Relaxed structures from a DFT study of As on La's site in La2O3 (Ia-3)

They can include metastable forms and reference structures, such as a clean host or a free molecule. Learned potentials proposed many of the starting structures, and made any amorphous part.

A periodic cell (AsLa31O48, charge +2), relaxed in r2SCAN with forces of up to 0.29 eV/Å left:
80
Lattice="0 0 -11.3787 0 11.3787 0 11.3787 0 0" pbc="T T T"
La 0.013 5.676 -11.369
La 2.849 3.187 -11.269
O 10.284 10.421 -10.867
O 4.094 1.445 -10.222
O 7.271 4.219 -10.227
O 1.633 7.201 -10.184
O 6.879 7.285 -9.953
O 1.424 10.408 -10.039
O 1.194 4.16 -9.875
O 4.465 9.739 -9.907
O 7.132 1.086 -9.808
O 4.216 4.49 -9.815
O 9.948 7.029 -9.764
O 9.977 1.883 -9.713
La 5.74 2.824 -8.879
La 0.099 8.481 -8.818
La 8.94 0.138 -8.564
La 3.215 0.05 -8.499
La 2.56 5.684 -8.499
La 8.23 5.678 -8.545
La 11.377 2.874 -8.198
La 5.712 8.524 -8.207
O 1.476 1.126 -7.251
O 9.936 4.564 -7.25
O 10.275 9.839 -7.301
O 7.197 10.24 -7.332
O 4.517 1.578 -7.172
O 6.873 4.096 -7.165
O 4.249 6.852 -7.249
O 1.181 7.319 -7.149
O 7.3 7.144 -6.877
O 4.099 9.919 -6.854
O 9.795 1.433 -6.788
O 1.634 4.249 -6.811
La 8.553 8.881 -5.763
La 0.003 0.015 -5.676
La 2.854 2.511 -5.669
La 8.534 3.169 -5.669
La 0.018 5.677 -5.678
La 5.716 5.673 -5.687
La 5.728 11.365 -5.713
La 2.899 8.2 -5.645
O 7.241 1.459 -4.552
O 4.118 4.195 -4.519
O 9.817 7.173 -4.53
O 1.638 9.916 -4.404
O 6.851 9.734 -4.29
O 10.237 4.12 -4.212
O 4.53 7.223 -4.211
O 9.936 10.183 -4.17
O 4.202 1.099 -4.081
O 1.206 1.551 -4.125
O 7.164 4.523 -4.083
O 1.461 6.852 -4.067
La 5.699 2.814 -3.16
La 11.315 8.492 -3.205
La 2.546 11.366 -2.887
La 8.201 11.377 -2.866
La 3.169 5.613 -2.84
La 8.873 5.689 -2.845
La 5.715 8.511 -2.565
La 11.27 2.849 -2.519
O 9.685 1.414 -1.885
O 7.209 6.883 -1.559
O 4.16 10.145 -1.612
O 6.745 1.509 -1.469
O 1.477 4.423 -1.507
O 10.237 7.283 -1.458
O 4.495 4.047 -1.432
O 0.995 9.839 -1.253
O 4.146 7.095 -1.181
O 9.807 4.301 -1.118
O 7.26 9.887 -1.147
O 1.04 1.024 -0.582
La 8.522 8.205 -0.088
La 8.558 2.482 -0.039
La 5.737 5.635 -0.014
La 3.014 8.726 -0.01
As 0.456 10.906 -0.003
La 5.696 11.37 -0.008

A periodic cell (AsLa31O48), relaxed in r2SCAN with forces of up to 0.18 eV/Å left:
80
Lattice="0 0 -11.3787 0 11.3787 0 11.3787 0 0" pbc="T T T"
La 0.016 5.678 -11.37
La 8.533 8.209 -11.357
La 2.861 3.163 -11.314
O 4.123 1.449 -10.205
O 7.262 4.211 -10.239
O 1.603 7.237 -10.218
O 1.418 10.523 -10.164
O 9.588 9.731 -9.979
O 1.206 4.137 -9.896
O 6.836 7.235 -9.917
O 4.47 9.748 -9.914
O 7.12 1.106 -9.814
O 4.218 4.503 -9.801
O 9.968 6.804 -9.756
O 10.015 1.836 -9.746
La 5.726 2.819 -8.882
La 11.322 8.57 -8.917
La 8.909 0.044 -8.565
La 3.183 0.042 -8.538
La 8.224 5.648 -8.54
La 2.521 5.724 -8.529
La 11.369 2.852 -8.203
La 5.716 8.525 -8.207
O 1.482 1.135 -7.264
O 4.246 6.85 -7.268
O 7.166 10.222 -7.279
O 4.508 1.57 -7.183
O 6.859 4.081 -7.153
O 9.927 4.541 -7.235
O 1.164 7.314 -7.167
O 10.318 9.809 -7.124
O 7.302 7.143 -6.859
O 4.09 9.919 -6.868
O 1.628 4.266 -6.828
O 9.855 1.469 -6.744
La 0.009 0.008 -5.662
La 2.856 2.529 -5.694
La 8.555 3.167 -5.67
La 0.009 5.711 -5.702
La 5.714 5.68 -5.693
La 2.857 8.202 -5.683
La 8.567 8.877 -5.722
La 5.716 11.373 -5.717
O 7.255 1.458 -4.553
O 4.126 4.213 -4.534
O 9.813 7.177 -4.507
O 1.641 9.91 -4.446
O 6.847 9.752 -4.276
O 1.236 1.584 -4.161
O 10.253 4.129 -4.214
O 4.526 7.241 -4.234
O 4.241 1.15 -4.117
O 7.172 4.529 -4.091
O 1.46 6.855 -4.076
O 9.932 10.194 -4.106
La 5.71 2.829 -3.172
La 11.347 8.526 -3.178
La 2.597 0 -2.901
La 3.17 5.638 -2.853
La 8.202 11.376 -2.856
La 8.882 5.697 -2.828
La 5.722 8.504 -2.553
La 11.332 2.854 -2.528
O 9.735 1.413 -1.879
O 7.148 6.821 -1.601
O 4.22 10.163 -1.62
O 6.766 1.526 -1.472
O 4.509 4.063 -1.454
O 1.501 4.45 -1.539
O 10.263 7.296 -1.449
O 1.105 9.921 -1.37
O 4.099 7.122 -1.184
O 7.27 9.88 -1.17
O 9.816 4.289 -1.13
O 1.536 1.145 -0.882
As 0.487 11.193 -0.199
La 8.578 2.482 -0.025
La 5.708 5.655 -0.013
La 2.935 8.81 -0.031
La 5.72 11.36 -0.007

A periodic cell (AsLa31O48, charge +1, atomic moments summing to 0.8 μB), relaxed in r2SCAN with forces of up to 0.19 eV/Å left:
80
Lattice="0 0 -11.3787 0 11.3787 0 11.3787 0 0" pbc="T T T"
La 0.012 5.67 -11.367
La 2.839 3.149 -11.303
O 10.213 10.072 -10.59
O 4.133 1.456 -10.199
O 7.274 4.227 -10.228
O 1.628 7.207 -10.197
O 1.428 10.483 -10.079
O 1.197 4.145 -9.885
O 6.885 7.296 -9.939
O 4.454 9.749 -9.914
O 7.147 1.085 -9.813
O 10.031 1.818 -9.758
O 4.225 4.493 -9.801
O 9.955 6.971 -9.755
La 5.743 2.828 -8.874
La 0.073 8.537 -8.886
La 8.964 0.08 -8.603
La 3.197 0.052 -8.52
La 2.553 5.694 -8.508
La 8.228 5.684 -8.542
La 11.377 2.86 -8.207
La 5.699 8.525 -8.213
O 1.47 1.129 -7.258
O 9.934 4.55 -7.252
O 10.271 9.815 -7.263
O 7.185 10.231 -7.332
O 4.513 1.582 -7.17
O 6.873 4.101 -7.159
O 4.246 6.852 -7.248
O 1.181 7.318 -7.157
O 7.29 7.15 -6.868
O 4.091 9.924 -6.858
O 9.801 1.426 -6.808
O 1.623 4.25 -6.82
La 8.553 8.882 -5.753
La 5.715 -0.001 -5.71
La 2.848 2.511 -5.672
La 8.539 3.163 -5.678
La 0.012 5.69 -5.682
La 5.713 5.673 -5.684
La 2.869 8.205 -5.655
La 0.005 11.375 -5.677
O 7.25 1.457 -4.546
O 4.11 4.206 -4.521
O 9.806 7.172 -4.522
O 1.615 9.909 -4.404
O 6.842 9.744 -4.287
O 1.188 1.56 -4.162
O 10.241 4.104 -4.21
O 4.525 7.235 -4.214
O 9.922 10.191 -4.154
O 4.197 1.123 -4.079
O 7.165 4.517 -4.087
O 1.453 6.858 -4.063
La 5.69 2.818 -3.166
La 11.315 8.514 -3.186
La 8.199 11.373 -2.856
La 2.513 0.014 -2.838
La 3.166 5.63 -2.837
La 8.877 5.681 -2.841
La 11.314 2.82 -2.488
La 5.712 8.511 -2.549
O 9.728 1.364 -1.828
O 7.196 6.872 -1.565
O 4.169 10.156 -1.614
O 6.757 1.523 -1.468
O 1.481 4.449 -1.518
O 10.235 7.259 -1.461
O 4.503 4.063 -1.436
O 4.116 7.123 -1.172
O 0.928 9.871 -1.244
O 9.813 4.277 -1.122
O 7.263 9.89 -1.147
O 1.399 1.111 -0.811
La 8.565 8.224 -0.056
La 8.564 2.479 -0.031
La 5.719 5.662 -0.002
La 2.943 8.796 -0.025
As 0.354 11.031 -0.013
La 5.697 11.369 -0.01

A periodic cell (AsLa31O48, charge +2), relaxed in r2SCAN with forces of up to 0.11 eV/Å left:
80
Lattice="0 0 -11.3787 0 11.3787 0 11.3787 0 0" pbc="T T T"
La 8.501 2.527 -11.376
La 5.686 5.677 -11.357
La 8.535 8.213 -11.366
La 5.702 11.281 -11.37
O 7.259 4.22 -10.216
O 1.587 7.206 -10.188
O 4.799 9.482 -10.219
O 9.893 9.933 -10.199
O 10.207 1.598 -9.914
O 1.14 4.134 -9.934
O 6.896 7.235 -9.885
O 7.101 1.146 -9.793
O 4.198 4.424 -9.775
O 9.95 6.886 -9.774
O 3.694 1.021 -9.603
O 1.756 10.421 -9.522
La 5.702 2.829 -8.763
La 11.376 8.509 -8.828
As 2.813 0 -8.538
La 8.864 0.001 -8.534
La 2.522 5.69 -8.537
La 8.219 5.69 -8.537
La 5.701 8.547 -8.31
La 11.377 2.872 -8.245
O 1.756 0.958 -7.553
O 3.692 10.357 -7.47
O 9.95 4.493 -7.296
O 4.196 6.955 -7.297
O 7.098 10.232 -7.28
O 6.897 4.143 -7.188
O 10.206 9.783 -7.159
O 1.138 7.245 -7.139
O 9.897 1.448 -6.874
O 4.804 1.896 -6.852
O 1.588 4.175 -6.884
O 7.258 7.159 -6.855
La 5.703 0.095 -5.7
La 2.926 2.553 -5.668
La 8.535 3.163 -5.707
La 5.684 5.701 -5.718
La 11.362 5.666 -5.685
La 2.77 8.18 -5.691
La 8.501 8.854 -5.696
La 11.367 11.317 -5.662
O 7.277 1.436 -4.559
O 4.084 4.245 -4.504
O 9.795 7.152 -4.519
O 1.614 9.905 -4.542
O 1.148 1.569 -4.294
O 4.501 7.313 -4.268
O 10.199 4.093 -4.232
O 6.843 9.809 -4.228
O 4.223 1.145 -4.076
O 7.138 4.526 -4.136
O 1.481 6.871 -4.149
O 9.947 10.233 -4.118
La 5.688 2.843 -3.166
La 11.37 8.53 -3.156
La 2.515 0.001 -2.847
La 8.195 -0.001 -2.848
La 3.171 5.69 -2.847
La 8.835 5.688 -2.845
La 11.368 2.847 -2.539
La 5.685 8.537 -2.528
O 9.947 1.144 -1.575
O 7.137 6.855 -1.56
O 4.223 10.236 -1.618
O 6.843 1.567 -1.465
O 1.48 4.506 -1.546
O 10.199 7.287 -1.462
O 4.502 4.067 -1.428
O 1.147 9.81 -1.402
O 1.614 1.477 -1.151
O 9.798 4.225 -1.172
O 4.085 7.135 -1.19
O 7.276 9.942 -1.134
La 11.37 0.061 -0.031
La 2.773 3.2 -0.004
La 11.363 5.715 -0.009
La 2.924 8.827 -0.029

A periodic cell (AsLa31O48), relaxed in r2SCAN with forces of up to 0.22 eV/Å left:
80
Lattice="0 0 -11.3787 0 11.3787 0 11.3787 0 0" pbc="T T T"
La 5.688 5.66 -11.364
La 8.537 8.205 -11.366
O 3.797 1.157 -10.184
O 7.288 4.239 -10.215
O 1.58 7.22 -10.245
O 9.895 9.92 -10.244
O 10.19 1.597 -9.964
O 1.145 4.137 -9.951
O 6.82 7.3 -9.924
O 1.744 10.504 -9.874
O 7.102 1.141 -9.832
O 4.207 4.437 -9.795
O 9.943 6.904 -9.753
O 4.376 9.904 -9.839
As 3.236 11.189 -9.077
La 0.033 8.552 -8.867
La 5.688 2.823 -8.807
La 8.866 11.376 -8.563
La 2.506 5.688 -8.547
La 8.201 5.711 -8.523
La 11.372 2.845 -8.216
La 5.67 8.54 -8.113
O 9.908 4.546 -7.274
O 4.212 6.792 -7.299
O 7.192 10.217 -7.313
O 1.316 1.302 -7.184
O 6.882 4.131 -7.206
O 1.131 7.28 -7.189
O 10.233 9.787 -7.203
O 4.767 1.831 -6.972
O 9.724 1.454 -6.886
O 1.599 4.269 -6.877
O 7.241 7.162 -6.844
O 4.365 9.672 -6.524
La 2.841 2.464 -5.785
La 0.029 0.02 -5.742
La 5.678 0.011 -5.735
La 8.519 3.167 -5.705
La 5.654 5.641 -5.705
La 11.376 5.687 -5.706
La 2.853 8.191 -5.676
La 8.542 8.873 -5.705
O 7.31 1.47 -4.482
O 4.071 4.206 -4.517
O 9.786 7.156 -4.54
O 1.572 9.903 -4.528
O 1.158 1.559 -4.202
O 10.204 4.107 -4.241
O 4.529 7.203 -4.206
O 6.912 9.782 -4.206
O 4.219 1.129 -4.085
O 7.132 4.527 -4.119
O 1.442 6.827 -4.073
O 9.916 10.221 -4.121
La 5.663 2.83 -3.208
La 11.361 8.537 -3.193
La 3.167 5.65 -2.856
La 8.844 5.696 -2.865
La 2.513 11.377 -2.889
La 8.221 11.37 -2.878
La 11.376 2.855 -2.554
La 5.709 8.503 -2.573
O 9.919 1.179 -1.598
O 7.148 6.843 -1.568
O 4.25 10.173 -1.591
O 6.808 1.566 -1.454
O 1.456 4.515 -1.549
O 10.193 7.281 -1.463
O 1.152 9.772 -1.453
O 4.507 4.059 -1.44
O 1.572 1.477 -1.197
O 9.779 4.244 -1.17
O 4.11 7.133 -1.161
O 7.263 9.918 -1.125
La 11.373 0.068 -0.053
La 2.838 8.821 -0.121
La 5.732 11.37 -0.074
La 8.514 2.538 -0.015
La 2.787 3.164 -0.002
La 11.357 5.706 -0.011

A periodic cell (AsLa31O48, charge +1, atomic moments summing to 0.8 μB), relaxed in r2SCAN:
80
Lattice="0 0 -11.3787 0 11.3787 0 11.3787 0 0" pbc="T T T"
La 8.508 2.522 -11.377
La 2.796 3.172 -11.361
La 5.684 5.683 -11.359
La 8.53 8.226 -11.361
La 5.66 11.333 -11.357
O 7.26 4.219 -10.223
O 1.592 7.204 -10.198
O 4.779 9.539 -10.168
O 9.897 9.943 -10.203
O 3.719 1.252 -9.905
O 10.208 1.605 -9.906
O 1.134 4.13 -9.929
O 6.889 7.244 -9.888
O 7.109 1.151 -9.792
O 4.2 4.479 -9.783
O 9.949 6.894 -9.768
O 1.767 10.425 -9.518
La 5.666 2.823 -8.799
La 0.025 8.53 -8.839
As 2.947 0 -8.536
La 8.862 0 -8.536
La 2.513 5.69 -8.537
La 8.21 5.689 -8.536
La 5.667 8.555 -8.273
La 0.024 2.85 -8.233
O 1.766 0.953 -7.554
O 9.948 4.486 -7.302
O 4.199 6.9 -7.291
O 7.107 10.228 -7.282
O 6.888 4.134 -7.184
O 10.207 9.775 -7.167
O 3.716 10.128 -7.17
O 1.133 7.25 -7.143
O 9.896 1.437 -6.87
O 4.777 1.839 -6.904
O 1.592 4.176 -6.875
O 7.26 7.157 -6.849
La 5.661 0.046 -5.716
La 2.919 2.525 -5.69
La 8.528 3.154 -5.711
La 5.681 5.695 -5.714
La 11.364 5.667 -5.686
La 2.797 8.206 -5.712
La 8.506 8.857 -5.696
La 0.022 11.302 -5.692
O 7.267 1.433 -4.557
O 4.082 4.233 -4.513
O 9.793 7.154 -4.52
O 1.589 9.89 -4.507
O 1.145 1.565 -4.309
O 4.511 7.308 -4.26
O 10.192 4.096 -4.238
O 6.846 9.8 -4.227
O 4.215 1.143 -4.081
O 7.14 4.522 -4.13
O 1.459 6.86 -4.127
O 9.946 10.236 -4.132
La 5.686 2.838 -3.175
La 11.369 8.532 -3.15
La 2.503 0 -2.849
La 8.193 0 -2.847
La 3.163 5.69 -2.848
La 8.837 5.691 -2.846
La 11.368 2.847 -2.544
La 5.684 8.541 -2.519
O 9.948 1.14 -1.561
O 1.459 4.519 -1.568
O 7.141 6.86 -1.563
O 4.214 10.237 -1.614
O 6.845 1.578 -1.466
O 10.194 7.285 -1.456
O 4.51 4.072 -1.435
O 1.145 9.813 -1.385
O 1.59 1.489 -1.189
O 9.794 4.225 -1.174
O 4.082 7.145 -1.181
O 7.268 9.945 -1.138
La 0.025 0.076 -0.001
La 11.365 5.712 -0.008
La 2.921 8.854 -0.004

A periodic cell (AsLa31O48, charge +2), relaxed in r2SCAN:
80
Lattice="0 0 -11.3787 0 11.3787 0 11.3787 0 0" pbc="T T T"
La 5.665 5.708 -11.373
La 2.834 8.941 -11.243
O 9.927 10.112 -10.622
O 10.954 1.137 -10.251
O 7.328 4.213 -10.26
O 1.598 7.114 -10.254
O 4.174 1.477 -10.222
O 1.156 4.114 -9.924
O 9.896 6.921 -9.852
O 6.87 7.285 -9.933
O 4.597 9.807 -9.942
O 7.299 1.176 -9.811
O 4.275 4.535 -9.762
O 1.67 9.949 -9.457
La 5.722 2.858 -8.852
La 0.086 8.476 -8.825
La 3.188 0.017 -8.513
La 2.557 5.687 -8.548
La 8.237 5.709 -8.55
La 8.87 11.312 -8.5
La 0.124 2.837 -8.226
La 5.691 8.53 -8.209
O 9.969 4.507 -7.327
O 4.232 6.872 -7.271
O 7.197 10.243 -7.31
O 1.498 1.178 -7.237
O 6.889 4.129 -7.17
O 10.184 9.777 -7.211
O 4.573 1.628 -7.131
O 1.177 7.24 -7.149
O 9.794 1.445 -7.027
O 1.593 4.189 -6.898
O 7.288 7.159 -6.867
O 4.143 9.938 -6.824
La 5.698 0.025 -5.7
La 2.877 2.537 -5.686
La 8.56 3.173 -5.737
La 0.031 5.66 -5.702
La 5.696 5.7 -5.699
La 2.852 8.231 -5.686
La 8.517 8.84 -5.706
La 0.035 11.372 -5.709
O 7.321 1.456 -4.536
O 4.118 4.248 -4.523
O 9.836 7.174 -4.524
O 1.538 9.912 -4.434
O 1.121 1.588 -4.281
O 10.243 4.094 -4.244
O 4.515 7.293 -4.23
O 6.853 9.803 -4.221
O 4.244 1.169 -4.091
O 7.177 4.523 -4.141
O 1.442 6.885 -4.106
O 9.903 10.215 -4.144
La 5.705 2.882 -3.184
La 11.305 8.506 -3.217
La 8.873 5.642 -2.878
La 8.167 11.306 -2.896
La 2.536 0.112 -2.843
La 3.173 5.722 -2.834
La 0.105 2.869 -2.505
La 5.621 8.537 -2.502
O 1.43 4.598 -1.619
O 7.157 6.852 -1.604
O 6.967 1.637 -1.469
O 4.56 4.138 -1.468
O 10.218 7.25 -1.501
O 4.127 10.234 -1.532
O 1.816 1.707 -1.422
O 10.025 0.737 -1.317
O 9.796 4.12 -1.189
O 7.221 9.916 -1.185
O 4.08 7.196 -1.121
O 0.725 10.371 -0.901
La 8.496 8.157 -0.09
As 10.903 11.28 -0.078
La 5.684 0.013 -0.005
La 8.489 2.546 -0.013
La 2.868 3.171 -0.01
La 0.013 5.693 -0.001

A periodic cell (AsLa31O48, charge +2), relaxed in r2SCAN with forces of up to 0.29 eV/Å left:
80
Lattice="0 0 -11.3787 0 11.3787 0 11.3787 0 0" pbc="T T T"
La 8.587 2.442 -11.35
La 2.864 3.215 -11.326
O 10.701 1.231 -10.267
O 7.319 4.181 -10.262
O 1.543 7.298 -10.268
O 4.148 1.478 -10.249
O 1.146 10.719 -10.24
O 9.525 9.719 -10.025
O 4.363 9.8 -9.966
O 1.165 4.173 -9.936
O 6.805 7.252 -9.943
O 7.22 1.162 -9.832
O 4.218 4.532 -9.805
O 9.944 6.81 -9.814
La 11.28 8.593 -8.965
La 5.719 2.851 -8.885
La 3.144 0.087 -8.569
La 8.206 5.692 -8.561
La 2.486 5.769 -8.563
La 8.87 11.299 -8.548
La 0.078 2.845 -8.247
La 5.655 8.539 -8.238
O 1.473 1.175 -7.26
O 9.936 4.5 -7.316
O 4.199 6.882 -7.287
O 7.136 10.226 -7.292
O 4.5 1.569 -7.205
O 6.86 4.103 -7.183
O 1.13 7.321 -7.192
O 10.265 9.811 -7.141
O 9.853 1.487 -6.958
O 1.571 4.229 -6.905
O 7.254 7.168 -6.886
O 4.051 9.955 -6.901
La 11.366 0.022 -5.712
La 2.863 2.548 -5.706
La 8.546 3.159 -5.741
La 5.684 5.7 -5.717
La 11.368 5.723 -5.721
La 2.823 8.236 -5.692
La 8.524 8.861 -5.721
La 5.683 11.376 -5.705
O 7.317 1.431 -4.522
O 4.126 4.223 -4.542
O 9.789 7.181 -4.515
O 1.599 9.954 -4.411
O 1.177 1.632 -4.178
O 10.224 4.088 -4.231
O 7.166 4.521 -4.152
O 4.498 7.274 -4.25
O 6.866 9.804 -4.219
O 9.91 10.226 -4.155
O 4.222 1.18 -4.093
O 1.43 6.89 -4.095
La 5.742 2.858 -3.188
La 11.297 8.568 -3.162
La 2.489 0.086 -2.876
La 3.154 5.676 -2.877
La 8.844 5.681 -2.867
La 8.232 11.296 -2.848
La 11.34 2.872 -2.521
La 5.637 8.531 -2.542
O 1.447 4.427 -1.627
O 7.098 6.834 -1.648
O 4.125 10.257 -1.606
O 7.005 1.585 -1.461
O 4.515 4.078 -1.47
O 10.224 7.252 -1.481
O 10.242 0.773 -1.333
O 0.722 10.236 -1.302
O 9.783 4.141 -1.18
O 4.014 7.195 -1.176
O 7.201 9.91 -1.19
O 1.403 1.374 -0.831
As 0.219 0.247 -0.162
La 2.773 8.951 -0.082
La 5.697 -0.001 -0.018
La 5.678 5.694 -0.031
La 11.37 5.705 -0.022
La 8.495 8.199 -0.024

A periodic cell (AsLa31O48, charge +2), relaxed in r2SCAN with forces of up to 0.11 eV/Å left:
80
Lattice="0 0 -11.3787 0 11.3787 0 11.3787 0 0" pbc="T T T"
La 0.01 5.672 -11.373
La 5.699 5.681 -11.372
La 8.54 2.497 -11.288
La 2.839 3.142 -11.288
O 10.229 10.209 -10.706
O 4.145 1.464 -10.216
O 7.281 4.229 -10.214
O 1.597 7.238 -10.242
O 1.294 10.649 -10.222
O 1.18 4.168 -9.901
O 6.887 7.309 -9.948
O 4.406 9.771 -9.941
O 7.129 1.11 -9.796
O 4.212 4.509 -9.8
O 9.955 6.993 -9.795
O 10.018 1.842 -9.707
La 0.06 8.587 -8.942
La 5.707 2.85 -8.844
La 3.155 0.072 -8.555
La 8.955 0.089 -8.575
La 2.536 5.722 -8.514
La 8.226 5.71 -8.526
La 0.016 2.868 -8.189
La 5.688 8.551 -8.223
O 4.243 6.87 -7.267
O 10.259 9.822 -7.281
O 7.176 10.242 -7.303
O 1.476 1.146 -7.239
O 4.506 1.575 -7.168
O 6.88 4.107 -7.155
O 9.934 4.555 -7.246
O 1.165 7.349 -7.189
O 7.273 7.162 -6.874
O 4.085 9.939 -6.874
O 9.809 1.427 -6.798
O 1.635 4.268 -6.821
La 8.543 8.873 -5.764
La 0.014 0.001 -5.694
La 5.708 -0.001 -5.704
La 2.863 2.529 -5.67
La 8.552 3.158 -5.676
La 0.017 5.687 -5.687
La 5.704 5.676 -5.694
La 2.866 8.213 -5.673
O 7.305 1.429 -4.496
O 4.136 4.203 -4.504
O 9.791 7.149 -4.527
O 1.617 9.916 -4.424
O 10.258 4.046 -4.173
O 4.528 7.237 -4.221
O 6.89 9.791 -4.219
O 9.923 10.2 -4.168
O 4.218 1.143 -4.075
O 1.176 1.582 -4.132
O 7.166 4.508 -4.097
O 1.459 6.847 -4.078
La 5.732 2.818 -3.152
La 11.319 8.499 -3.211
La 2.509 0.018 -2.867
La 8.87 5.64 -2.853
La 3.174 5.635 -2.845
La 8.229 11.291 -2.836
La 5.684 8.501 -2.545
La 11.344 2.779 -2.432
O 1.449 4.363 -1.578
O 7.189 6.862 -1.569
O 4.167 10.19 -1.617
O 6.944 1.511 -1.47
O 10.233 7.211 -1.475
O 4.512 4.054 -1.427
O 0.825 9.952 -1.364
O 10.254 0.661 -1.217
O 9.821 4.147 -1.152
O 4.084 7.149 -1.164
O 7.242 9.885 -1.169
O 1.327 1.126 -0.776
As 0.157 11.145 -0.237
La 8.557 8.217 -0.079
La 2.873 8.877 -0.064
La 5.701 11.377 -0.006

A periodic cell (AsLa31O48, charge +1, atomic moments summing to 0.8 μB), relaxed in r2SCAN:
80
Lattice="0 0 -11.3787 0 11.3787 0 11.3787 0 0" pbc="T T T"
La 8.591 2.464 -11.365
La 0.003 5.676 -11.375
La 2.873 3.195 -11.299
O 4.128 1.46 -10.214
O 7.279 4.214 -10.233
O 1.592 7.256 -10.228
O 1.336 10.621 -10.177
O 9.727 9.82 -10.138
O 1.201 4.161 -9.898
O 6.852 7.263 -9.924
O 4.426 9.748 -9.926
O 7.131 1.111 -9.818
O 10.08 1.782 -9.764
O 4.225 4.518 -9.799
O 9.954 6.839 -9.768
La 5.735 2.835 -8.876
La 11.327 8.557 -8.917
La 8.931 0.025 -8.586
La 3.198 0.06 -8.521
La 2.523 5.731 -8.52
La 8.22 5.663 -8.536
La 0.005 2.849 -8.203
La 5.701 8.523 -8.21
O 1.491 1.136 -7.254
O 4.244 6.853 -7.261
O 7.167 10.213 -7.295
O 4.518 1.57 -7.183
O 6.864 4.083 -7.152
O 9.931 4.538 -7.245
O 1.16 7.309 -7.16
O 10.288 9.804 -7.157
O 7.286 7.141 -6.863
O 4.096 9.928 -6.86
O 9.849 1.455 -6.776
O 1.633 4.262 -6.828
La 0.004 0.004 -5.68
La 2.867 2.536 -5.691
La 8.554 3.157 -5.683
La 0.013 5.695 -5.696
La 5.711 5.673 -5.689
La 2.862 8.198 -5.681
La 8.547 8.867 -5.729
La 5.733 11.371 -5.716
O 7.286 1.444 -4.522
O 4.13 4.205 -4.521
O 9.808 7.163 -4.517
O 1.636 9.908 -4.428
O 6.855 9.766 -4.257
O 1.227 1.588 -4.156
O 10.243 4.092 -4.202
O 4.524 7.238 -4.228
O 4.242 1.139 -4.109
O 7.17 4.515 -4.096
O 1.458 6.85 -4.074
O 9.927 10.186 -4.134
La 5.723 2.829 -3.164
La 11.32 8.507 -3.196
La 2.579 0.013 -2.927
La 3.175 5.638 -2.854
La 8.865 5.684 -2.841
La 8.228 11.346 -2.838
La 5.71 8.503 -2.554
La 11.328 2.84 -2.511
O 9.925 1.172 -1.667
O 1.482 4.426 -1.556
O 7.149 6.833 -1.605
O 4.172 10.172 -1.619
O 6.838 1.524 -1.471
O 10.25 7.269 -1.46
O 4.522 4.071 -1.446
O 0.945 9.991 -1.345
O 9.813 4.237 -1.158
O 4.086 7.139 -1.165
O 7.239 9.887 -1.175
O 1.466 1.185 -0.844
As 0.446 11.259 -0.2
La 5.723 5.668 -0.008
La 8.542 8.224 -0.001
La 2.92 8.819 -0.043
La 5.709 11.372 -0.009
